Calculated properties

RbSrBeBr5 (C2/c); DFT-HSE06; calculated VBM–CBM gap: 5.71 eV
La2Pd2In (P4/mbm); DFT-r2SCAN; NN Pd–Pd separation: 2.86 Å; shortest La–Pd distance: 2.95 Å; shortest Pd–In distance: 3.13 Å
orthorhombic GaMg2YGe2 (Pmc21); DFT-r2SCAN; resistivity–mean free path product along the worst axis: 28.7 ×10⁻¹⁶ Ω m²
monoclinic Zn2Ni3Ca2 (C2/m); DFT-r2SCAN; cell volume per atom: 16.8 Å³ per atom
Mn2V3Sb(PO4)6 (P1); r2SCAN+U shifted to the HSE06 gap; zero-frequency electronic refractive index: 1.70; electronic contribution to the dielectric constant: 2.89; optical constant n at 589 nm: 1.72; long-wavelength birefringence: 0.039; double refraction for 589 nm light: 0.040; Abbe value: 41
monoclinic C5H6NO7V3 (P21); r2SCAN+rVV10; hull distance: 144 meV per atom; atomisation energy per atom: 5.39 eV atom⁻¹; calculated density: 2.36 g/cm3
MnGa4 (Im-3m); DFT-r2SCAN; incompressibility: 89 GPa
C26H26Cl4P2W (P-1); r2SCAN+rVV10; E_form: -0.13 eV atom⁻¹
tetragonal PtNb2Ta3 (P4/mmm); DFT-r2SCAN; calculated Eg (with SOC): 0.00 eV
WFe2Ir (I-4m2); DFT-r2SCAN; W spin moment magnitude (with SOC): 0.45 μB; net μ_spin (SOC): 4.36 μB per formula unit
tetragonal PdRbAsS4 (I4/mcm); r2SCAN+rVV10; E_form: -0.57 eV atom⁻¹
Cu2ZnSiTeS3 (Cm); r2SCAN shifted to the HSE06 gap; refractive index nb at 589 nm: 2.84; n at 589 nm along the indicatrix axis 24° from the crystallographic c axis: 2.94; refractive index for 589 nm light polarised at an angle of 59° to the a-axis: 3.03
monoclinic Mg8Sc2Y (C2/m); DFT-r2SCAN; free-carrier plasma frequency: 3.18 eV; Fermi-surface rms average of vF: 3.77 ×10⁵ m/s; interconnect figure of merit ρλ: 20.2 ×10⁻¹⁶ Ω m²; lowest free-carrier plasma energy: 2.90 eV; largest principal plasma frequency: 3.58 eV; figure of merit ρλ along the optimal transport axis: 17.1 ×10⁻¹⁶ Ω m²
orthorhombic MnLa2BaN4 (Cmcm); DFT-r2SCAN; logarithmic volume derivative of the magnetic moment: 0.45; bulk modulus under hydrostatic loading: 100 GPa
orthorhombic SnIrMg (Pnma); DFT-r2SCAN (remark: metallic, and in good metals electrons carry most of the heat); Pugh's ductility index (B/G): 2.28; longitudinal acoustic velocity: 4.07 km/s; vt: 2.14 km/s; Debye velocity: 2.39 km/s; Debye temperature θD: 260 K; theoretical minimum κL: 0.62 W/m-K
orthorhombic AuIr2La2 (Immm); DFT-r2SCAN; avg. Im ε_inter for λ from 800 to 2500 nm: 30
NiIr3 (R-3m); DFT-r2SCAN; E_form: 0.02 eV atom⁻¹
K2HgSnTe2Se2 (Fmm2); r2SCAN+rVV10; effective electron mass in the a direction: 0.26 m₀; electron effective mass me* along the c direction: 0.36 m₀; conduction-band effective mass along b: 0.60 m₀
triclinic FeMnTlCl5 (P-1); r2SCAN+U+rVV10; electron effective mass at 5° from the c axis: 29 m₀
PuRuB2 (Pnma); DFT-r2SCAN; resistivity–mean free path product along the worst axis: 58.9 ×10⁻¹⁶ Ω m²; current spin polarisation P: -23 %
monoclinic ReCsCl2F6 (P21/c); DFT-r2SCAN; shortest Re–F distance: 1.88 Å; NN Cl–Cl separation: 2.00 Å; shortest Cs–F distance: 3.05 Å
scheelite-type WBaO4 (I41/a); DFT-r2SCAN; electron effective mass: 2.60 m₀
orthorhombic Ag3CaBa (Cmcm); DFT-r2SCAN; Ca NQCC (absolute value): 0.318 MHz; max. NQR freq. (Ca): 0.064 MHz
NaVSi2O6 (C2/c); r2SCAN+U; incompressibility: 126 GPa [measured: bulk modulus = 114.7 GPa (single crystal, single-crystal XRD in diamond-anvil cell to 11 GPa)]
orthorhombic SnAu8Cu2 (Cmmm); DFT-r2SCAN; copper 3d density of states at the Fermi energy per eV per copper atom: 0.11; gold 5d density of states at the Fermi energy per eV per gold atom: 0.080; tin 5s density of states at the Fermi energy per eV per tin atom: 0.079; tin 5p density of states at the Fermi energy per eV per tin atom: 0.56
Zr5Te6 (P-3m1); r2SCAN+rVV10; second-order elastic constant C11: 130 GPa; second-order elastic constant C12: 44.1 GPa; second-order elastic constant C13: 59.8 GPa; second-order elastic constant C33: 116 GPa; second-order elastic constant C44: 67.7 GPa; second-order elastic constant C14: 2.9 GPa
monoclinic NdTlSiS4 (P21/m); r2SCAN+rVV10; electric field gradient (EFG) Vzz at thallium nuclei: 6.20 ×10²¹ V/m²; Tl quadrupolar asymmetry parameter ηQ: 0.46; electric field gradient (EFG) Vzz at silicon nuclei: -1.17 ×10²¹ V/m²; Si quadrupolar asymmetry parameter ηQ: 0.24
tetragonal Al3Au4CuCa2 (P-4m2); DFT-r2SCAN; free-carrier plasma frequency: 5.43 eV; Fermi-surface rms average of vF: 7.28 ×10⁵ m/s; interconnect figure of merit ρλ: 12.6 ×10⁻¹⁶ Ω m²; lowest free-carrier plasma energy: 4.10 eV; largest principal plasma frequency: 5.99 eV; figure of merit ρλ along the optimal transport axis: 10.2 ×10⁻¹⁶ Ω m²
cubic ZnNiCoTa (F-43m); r2SCAN+SOC; spin magnetization: 0.44 T
orthorhombic RhTa6Ti (Amm2); DFT-r2SCAN; electronic density of states at the Fermi level N(EF): 0.88 per eV per atom
triclinic C7H9FN2O2 (P-1); r2SCAN+rVV10; E_form: -0.37 eV atom⁻¹
La3Al5O12 (Ia-3d); DFT-r2SCAN; incompressibility: 172 GPa